{"compound": "orthorhombic indium tungstate", "method": "HSE06", "static dielectric constant ε0": 6}
{"compound": "tetragonal Hf2ZrGeO8", "space_group": "I-42m", "method": "PBE0", "static dielectric constant ε0": 22}
{"compound": "MgS2O7", "space_group": "P-1", "method": "HSE06", "static dielectric constant ε0": 4}
{"compound": "rhombohedral ZnAl10O16", "space_group": "R3m", "method": "r2SCAN0", "static dielectric constant ε0": 8}
{"compound": "monoclinic Cu2Al2Te3S", "space_group": "C2", "method": "r2SCAN", "static dielectric constant ε0": 10}
{"compound": "orthorhombic La3AlO6", "space_group": "Cmc2_1", "method": "r2SCANh", "static dielectric constant ε0": 17}
{"compound": "orthorhombic Ca3Mo2O7", "space_group": "Cmc2_1", "method": "r2SCAN, with PBEsol+U's ε∞", "static dielectric constant ε0": 19}
{"compound": "monoclinic lanthanum tantalate", "method": "r2SCANh", "static dielectric constant ε0": 53, "experimental value": "static permittivity 21.2 (monoclinic P21/c, ceramic, 300 K, infrared reflectivity fit)"}
{"compound": "Zn3TeSe2", "space_group": "Cc", "method": "r2SCANh", "static dielectric constant ε0": 10}
{"compound": "orthorhombic calcium hafnate", "space_group": "Pnma", "method": "r2SCANh", "static dielectric constant ε0": 28}
{"compound": "chalcopyrite-type LiPN2", "method": "r2SCANh", "static dielectric constant ε0": 8}
{"compound": "orthorhombic K4SnSe4", "space_group": "Pnma", "method": "r2SCAN+rVV10", "static dielectric constant ε0": 8}